Q: What does DFT (PBEsol) give for TaCo (P-6m2)?
A: The density is 14.09 g/cm³, the average nearest-neighbor distance ⟨d_NN⟩ is 2.629 Å, the lattice parameter a is 2.808 Å, the unit cell dimension c is 4.139 Å and the mean distance between the tantalum site and the 6 closest atoms is 2.629 Å.

Task: estimate the DFT (PBE) result for MnCdSeTe (P3m1).
Answer: density 6.405 g/cm³, average nearest-neighbor distance ⟨d_NN⟩ 2.831 Å, lattice parameter a 4.078 Å, unit cell dimension c 6.729 Å and mean distance between the cadmium site and the 7 closest atoms 2.999 Å

Task: estimate the DFT (PBEsol) result for In (R-3m).
Answer: density 7.540 g/cm³, average nearest-neighbor distance ⟨d_NN⟩ 3.244 Å, lattice parameter a 3.348 Å, unit cell dimension c 7.817 Å and mean distance between the indium site and the 6 closest atoms 3.244 Å
Measurements on In (A6, I4/mmm) find a density of 7.31 g/cm³ (298 K).

Q: What does r2SCAN meta-GGA give for ordered InP0.375As0.625 (No. 3)?
A: The density is 5.247 g/cm³, the average nearest-neighbor distance ⟨d_NN⟩ is 2.592 Å, the lattice parameter a is 8.531 Å, the length of lattice vector b is 6.030 Å, the unit cell dimension c is 9.532 Å and the conventional unit cell angle β is 116.5 degrees.

Q: What does DFT (PBEsol) give for cubic PbHfO3 (Pm-3m)?
A: The density is 10.26 g/cm³, the average nearest-neighbor distance ⟨d_NN⟩ is 2.233 Å, the lattice parameter a is 4.125 Å and the mean distance between the hafnium site and the 6 closest atoms is 2.062 Å.

Task: estimate the DFT (PBEsol) result for 2H-BaMnO3 (P63/mmc).
Answer: density 5.984 g/cm³, average nearest-neighbor distance ⟨d_NN⟩ 2.084 Å, lattice parameter a 5.635 Å, unit cell dimension c 4.848 Å and minimum nearest-neighbour distance for Mn 1.900 Å
Experiment gives it a = 5.7, c = 4.816 Å (295 K, powder X-ray diffraction). Experiment gives BaMnO3 (β, hexagonal, P63/mmc) a density of 6.11 g/cm³ (X-ray density).

Q: What does DFT (PBE) give for Cu3Rh (No. 166)?
A: The density is 9.614 g/cm³, the average nearest-neighbor distance ⟨d_NN⟩ is 2.574 Å, the lattice parameter a is 2.630 Å, the unit cell dimension c is 25.39 Å and the mean distance between the copper site and the 12 closest atoms is 2.609 Å.

Task: estimate the DFT (PBE) result for GaScN2 (Cm).
Answer: density 4.531 g/cm³, average nearest-neighbor distance ⟨d_NN⟩ 2.005 Å, lattice parameter a 11.85 Å, length of lattice vector b 3.388 Å, unit cell dimension c 5.987 Å and conventional unit cell angle β 119.5 degrees

Q: What does rev-vdW-DF2 give for In2PCl (No. 187)?
A: The density is 3.624 g/cm³, the average nearest-neighbor distance ⟨d_NN⟩ is 2.666 Å, the lattice parameter a is 4.181 Å, the unit cell dimension c is 17.92 Å and the mean distance between the indium site and the 3 closest atoms is 2.666 Å.

Q: What does rev-vdW-DF2 give for B2NSb (No. 12)?
A: The density is 5.064 g/cm³, the average nearest-neighbor distance ⟨d_NN⟩ is 1.701 Å, the lattice parameter a is 14.11 Å, the length of lattice vector b is 2.754 Å, the unit cell dimension c is 5.666 Å and the conventional unit cell angle β is 110.3 degrees.

Q: What does DFT (PBEsol) give for AsNbO4 (No. 52)?
A: The density is 4.832 g/cm³, the average nearest-neighbor distance ⟨d_NN⟩ is 1.839 Å, the lattice parameter a is 5.443 Å, the length of lattice vector b is 11.70 Å, the unit cell dimension c is 5.005 Å and the mean distance between the arsenic site and the 4 closest atoms is 1.978 Å.

Q: What does DFT (PBEsol) give for ZrOs (No. 221)?
A: The density is 13.64 g/cm³, the average nearest-neighbor distance ⟨d_NN⟩ is 2.813 Å, the lattice parameter a is 3.248 Å and the mean distance between the zirconium site and the 8 closest atoms is 2.813 Å.
In the lab, it shows a = 3.263 Å (diffraction).

Q: What does DFT (PBE) give for GaSbBN3 (No. 156)?
A: The density is 6.027 g/cm³, the average nearest-neighbor distance ⟨d_NN⟩ is 1.809 Å, the lattice parameter a is 3.028 Å, the unit cell dimension c is 16.95 Å and the mean distance between the antimony site and the 4 closest atoms is 2.263 Å.

Task: estimate the DFT (PBEsol) result for MnFe3 (No. 221) (ε_biax = +1.5% in the (001) plane) (remark: doubtful).
Answer: density 9.153 g/cm³, average nearest-neighbor distance ⟨d_NN⟩ 2.413 Å, distance from manganese to the closest atom in its first coordination shell 2.413 Å, longest Mn bond length in the first coordination shell 2.452 Å and ε_⊥ (normal to the (001) plane) -1.696 %

Task: estimate the DFT (PBEsol) result for YB12 (yttrium dodecaboride) (No. 225).
Answer: density 3.502 g/cm³, average nearest-neighbor distance ⟨d_NN⟩ 1.794 Å, lattice parameter a 7.457 Å and mean distance between the yttrium site and the 24 closest atoms 2.772 Å
As measured, it has a density of 3.44 g/cm³ (cubic) and a = 7.502 Å (cubic).

Task: estimate the DFT (PBEsol) result for Al2Se3 (R3).
Answer: density 3.970 g/cm³, average nearest-neighbor distance ⟨d_NN⟩ 2.355 Å, lattice parameter a 6.646 Å, unit cell dimension c 19.08 Å and first-shell ⟨d⟩ at the Se site 2.435 Å
As measured, Al2Se3 (α) has a density of 3.91 g/cm³.

Task: estimate the DFT (PBE) result for ZnSiPSb (R3m).
Answer: density 4.300 g/cm³, average nearest-neighbor distance ⟨d_NN⟩ 2.435 Å, lattice parameter a 4.035 Å, unit cell dimension c 20.22 Å and mean distance between the antimony site and the 4 closest atoms 2.562 Å

Q: What does DFT (PBEsol) give for Li2InAlS4 (I-4)?
A: The density is 2.815 g/cm³, the average nearest-neighbor distance ⟨d_NN⟩ is 2.326 Å, the lattice parameter a is 5.611 Å, the unit cell dimension c is 10.64 Å and the mean distance between the sulfur site and the 4 closest atoms is 2.391 Å.

Q: What does DFT (PBE) give for AlSc2N3 (No. 164)?
A: The density is 4.194 g/cm³, the average nearest-neighbor distance ⟨d_NN⟩ is 2.173 Å, the lattice parameter a is 3.103 Å, the unit cell dimension c is 7.545 Å and the mean distance between the aluminum site and the 6 closest atoms is 2.121 Å.

Task: estimate the DFT (PBEsol) result for rock-salt tin telluride (ε_biax = +1% in the (001) plane).
Answer: density 6.448 g/cm³, average nearest-neighbor distance ⟨d_NN⟩ 3.144 Å, distance from tin to the closest atom in its first coordination shell 3.144 Å, longest Sn bond length in the first coordination shell 3.176 Å and ε_⊥ (normal to the (001) plane) -0.034 %
When unstrained SnTe (cubic, Fm-3m) is measured, the density is 6.5 g/cm³ (298 K).

Task: estimate the DFT (PBE) result for Ti2Sn3O10 (No. 65).
Answer: density 5.735 g/cm³, average nearest-neighbor distance ⟨d_NN⟩ 2.003 Å, lattice parameter a 6.723 Å, length of lattice vector b 6.733 Å and unit cell dimension c 15.66 Å

Task: estimate the DFT (PBE) result for Al3As2Sb (No. 20).
Answer: density 3.808 g/cm³, average nearest-neighbor distance ⟨d_NN⟩ 2.523 Å, lattice parameter a 5.904 Å, length of lattice vector b 17.65 Å and unit cell dimension c 5.900 Å

Task: estimate the rev-vdW-DF2 result for InBN2 (No. 25).
Answer: density 5.099 g/cm³, average nearest-neighbor distance ⟨d_NN⟩ 1.632 Å, lattice parameter a 5.607 Å, length of lattice vector b 6.099 Å, unit cell dimension c 5.854 Å and mean distance between the indium site and the 3 closest atoms 2.065 Å

Q: What does r2SCAN meta-GGA give for PbSrZr2O6 (No. 123)?
A: The density is 6.633 g/cm³, the average nearest-neighbor distance ⟨d_NN⟩ is 2.245 Å, the lattice parameter a is 4.155 Å, the unit cell dimension c is 8.314 Å and the minimum nearest-neighbour distance for Pb is 2.938 Å.